DFT results

| Compound | Symmetry | Case | Theory | Remark | Result | observed |
|---|---|---|---|---|---|---|
| CN$_{3}$Ta$_{2}$W$_{2}$ | P3m1, No. 156 | - | DFT-r2SCAN | doubtful: it includes the strain energy of another functional's geometry | energy of formation -0.71 eV per atom | - |
| W | - | (110) surface, 4.5 Å thick | EAM (force field) | - | surface energy 2.29 J/m² | W (bcc, Im-3m): mean surface energy = 2.8 J/m² |
| Ge$_{7}$Si | Cmm2, No. 35 | neutral interstitial O, 32-atom supercell | optB88-vdW | - | calculated gap between filled and empty levels 0.195 eV | - |
| InSSe$_{2}$Y | - | substitutional Ca impurity at the Y site in a sheet, 25% Ca-doped | DFT-r2SCAN | doubtful | work function 7.60 eV | - |
| ZrTa2WC4 | Cmmm | Mo substituting for W, 1 in 4 | DFT-PBE | - | lattice constant a 6.357 Å; lattice constant b 9.000 Å; lattice constant c 3.185 Å; mean distance from the doped site to its 6 nearest neighbours 2.221 Å; change in volume per atom -0.010 % | - |
| C$_{2}$Hf$_{2}$NZr | C2, No. 5 | - | DFT-PBE | - | volume 12.5 Å³ per atom | - |
| Zn2Cd2SSeTe2 | Pm | - | Stillinger-Weber (force field) | - | transverse speed of sound in a polycrystal 2.251 km/s; elastic Debye temperature 248.8 K | - |
| InN$_{3}$ScY | P$\bar{3}$m1, No. 164 | substitutional C impurity at the N site (next to 6 In), 5.56% C-doped | DFT-PBE | - | lattice constant a 3.348 Å; lattice constant c 16.26 Å; mean distance from the doped site to its 6 nearest neighbours 2.376 Å; change in volume per atom 0.592 % | - |
| Ni$_{2}$Pt | Immm, No. 71 | (001) surface, 3.9 Å thick | DFT-PBE | - | density of states within about 0.2 eV of the Fermi level 1.786 states/eV per atom; spin polarisation near the Fermi level -72.10 %; largest spin moment on one atom 0.889 μB | - |
| B20 GeRu | P2$_{1}$3, No. 198 | substitutional As impurity at the Ge site, on 1 of 16 sublattice sites | DFT-PBEsol | - | substitution energy 0.38 eV | - |
| FeLiP | P4/nmm, No. 129 | - | r2SCAN+rVV10 | - | density of states within about 0.2 eV of the Fermi level 0.483 states/eV per atom | - |
| InAlSe2 | - | sheet | DFT-r2SCAN | - | highest zone-centre vibration of the computed cell 397.2 cm⁻¹ | - |
| Hf$_{2}$O$_{8}$TiV | P1, No. 1 | neutral vanadium antisite on the Hf site (site 2 of 2), 36-atom supercell | DFT-r2SCAN | - | net spin moment of the cell 4 μB; largest spin moment on one atom 0.801 μB | - |
| SnGeSeTe | Pm | - | rev-vdW-DF2 | - | calculated band gap 0.25 eV | - |
| rhombohedral Sb | - | - | PET-OMat-S (machine-learned potential) | - | volume 32.0 Å³ per atom | volume = 30.14 Å³/atom (diffraction) |
| normal spinel Mg2SnO4 | Fd-3m | V substituting for Sn, 1 in 4 | DFT-PBEsol | - | lattice constant a 8.531 Å; mean distance from the doped site to its 4 nearest neighbours 1.795 Å; change in volume per atom -1.712 % | - |
| Ti2Co3Al3 | R3m | (11-20) surface, 4.1 Å film | DFT-PBEsol | - | work function 3.94 eV | - |
| Fe$_{2}$Ni | P$\bar{3}$m1, No. 164 | substitutional Co impurity at the Ni site, on 1 of 9 sublattice sites | MACE-MPA-0 (machine-learned potential) | - | substitution energy -0.08 eV | - |
| S$_{7}$SeSn$_{4}$ | R3m, No. 160 | substitutional As impurity at the S site (site 2 of 3), on 1 of 14 sublattice sites | PET-OMat-S (machine-learned potential) | - | substitution energy 1.51 eV | - |
| low quartz (O$_{2}$Si) | - | (0001) surface, 9.1 Å thick | RPBE | - | electron affinity 4.13 eV | O2Si (phase not stated): electron affinity = 0.9 eV |
| graphite (C) | P6$_{3}$/mmc, No. 194 | two-dimensional crystal, 4-layer | rev-vdW-DF2 | without LO-TO splitting | top optical phonon 1572 cm⁻¹ | - |
| NbSe$_{4}$W | P$\bar{6}$m2, No. 187 | substitutional Bi impurity at the W site, on 1 of 4 sublattice sites | LAK | doubtful | density of states within about 0.4 eV of the Fermi level 0.522 states/eV per atom | - |
| Ag$_{3}$Ga$_{2}$Li$_{3}$ | P$\bar{6}$m2, No. 187 | substitutional Cd impurity at the Ag site, on 1 of 9 sublattice sites | DFT-PBEsol | - | lattice constant a 5.694 Å; lattice constant c 4.480 Å; mean distance from the doped site to its 12 nearest neighbours 2.845 Å; change in volume per atom 1.335 % | - |
| LaIrSi3 | I4mm | neutral La interstitial, 25-atom cell | DFT-PBEsol | - | largest shift of a host atom 2.269 Å | - |
| Zn2TiO4 | P4322 | Au substituting for Zn (6-fold site), 1 in 8 | DFT-PBEsol | doubtful: the k-mesh, or the interpolation on it, may be too coarse | net spin moment of the cell 0.111 μB; largest spin moment on one atom 0.049 μB | - |
| B$_{2}$Co$_{3}$Y | P6/mmm, No. 191 | neutral Y vacancy, 36-atom supercell | SCAN | - | density of states within about 0.4 eV of the Fermi level 0.626 states/eV per atom | - |
| CoFeP | Pnma, No. 62 | (001) surface, 12.9 Å thick | DFT-PBEsol | - | mean distance to the nearest neighbour 2.164 Å; distance between the film's outermost nuclei 11.42 Å; shortest distance between two atoms 2.116 Å | - |
| C15 HfZn$_{2}$ | Fd$\bar{3}$m, No. 227 | neutral Hf vacancy, 24-atom supercell | DFT-PBEsol | doubtful | density of states within about 0.4 eV of the Fermi level 0.697 states/eV per atom | - |
| CHfNTi | R$\bar{3}$m, No. 166 | neutral C interstitial, 32-atom host supercell, chemical potentials taken from the elemental phases | DFT-PBEsol | - | defect formation energy 4.88 eV | - |
| Al | - | slab cut parallel to the (111) plane, around 9 Å in thickness | DFT-r2SCAN | - | density of states within about 0.2 eV of the Fermi level 0.435 states/eV per atom | - |
| matlockite-type ClOY | - | (100) surface, 5.9 Å thick | MACE-MPA-0 (machine-learned potential) | - | surface energy 0.77 J/m² | - |
| MoRu | P$\bar{6}$m2, No. 187 | (11$\bar{2}$0) surface, 6.9 Å thick | DFT-PBE | - | mean distance to the nearest neighbour 2.603 Å; distance between the film's outermost nuclei 5.338 Å; shortest distance between two atoms 2.571 Å | - |